Calculated properties

Within r²SCAN+rVV10, PbFCl-type praseodymium oxychloride is found to have a bulk modulus K of 87 GPa.
Within r²SCAN+rVV10, trigonal Cu₃In₂Sb₄ [#143] is found to have a mean atomic volume of 25.5 Å3/atom.
Within r²SCAN+rVV10, RhVS3 [Pnma] is found to have a mean atomic volume of 16.6 Å3/atom.
Within r²SCAN+U, monoclinic Fe₄Ga₂O₉ [#12] is found to have a net magnetization of 0.00 Bohr magnetons per atom.
monoclinic Sr₃AlWN₅ [#14] was studied in r²SCAN, where its mean atomic volume equals 17.7 Å3/atom.
monoclinic K₅Ag₆TbCu₂F₃₂ [#3] was studied in HSE, where its formation enthalpy equals -1.85 eV per atom.
hexagonal ScRhP [#189] was studied in r²SCAN, harmonic, where its lowest Γ-point optical phonon frequency (r2SCAN, negative if imaginary) equals 63 cm-1, its frequency of the top phonon branch at Γ at the r2SCAN level, ignoring LO-TO splitting equals 359 cm-1, its lowest wavenumber of the cell-doubling phonons calculated with r2SCAN (negative if imaginary) equals 57 cm-1, its frequency of the most unstable phonon mode from r2SCAN (negative, or 0 if all modes are stable) equals 0 cm-1, its highest lattice vibrational frequency from the r2SCAN meta-GGA equals 373 cm-1 and its r2SCAN phonon frequency averaged over all modes equals 216 cm-1.
orthorhombic SrCa₂In₂N₄ [#58] was studied in r²SCAN, where its net magnetization equals 0.00 Bohr magnetons per atom.
As measured, MgB7 (Imma) has a volume of 7.95 Å³/atom (293 K, diffraction). Within r²SCAN, MgB7 [Imma] is found to have a mean atomic volume of 7.9 Å3/atom.
Experimentally, HgSe (F-43m) has a volume of 28.15 Å³/atom (diffraction). Within r²SCAN+rVV10, tetragonal HgSe (mercury selenide) [#136] is found to have a mean atomic volume of 30.5 Å3/atom.
Within GGA-PBEsol, trigonal Nb₄V₃Mn₁₁ [#164] (remark: the magnetic order is undecided) is found to have a maximum on-site magnetic moment of 0.34 μ_B, a magnetization of 0.09 T, a magnitude of the spin polarisation P at the Fermi energy of 3 % and a magnetic energy difference ΔE = E_other − EFM (lowest-energy other order) of 1 meV per magnetic atom.
Within r²SCAN+rVV10, TiVMoSe5 [P21/m] is found to have a maximum on-site magnetic moment of 2.09 μ_B, a magnetization of 0.00 T, a magnitude of the spin polarisation P at the Fermi energy of 0.00 % and a magnetic energy difference ΔE = E_other − EFM (lowest-energy other order) of -126 meV per magnetic atom.
Within r²SCAN+U, orthorhombic Ba₂ZnCoO₄ [#51] is found to have a theoretical density of 6.21 g/cm³.
Within r²SCAN+rVV10, orthorhombic Cr₂Te₂S [#60] is found to have a formation enthalpy of -0.60 eV per atom.
Within r²SCAN+U, monoclinic LiFeGa₄O₈ [#10] is found to have a formation enthalpy of -2.08 eV per atom.
Within r²SCAN+rVV10, trigonal BiInNbTe₅ [#143] (remark: the magnetic order is undecided) is found to have a maximum on-site magnetic moment of 1.34 μ_B, a magnetization of 0.05 T, a magnitude of the spin polarisation P at the Fermi energy of 60 % and a magnetic energy difference ΔE = E_other − EFM (lowest-energy other order) of 0.0 meV per magnetic atom.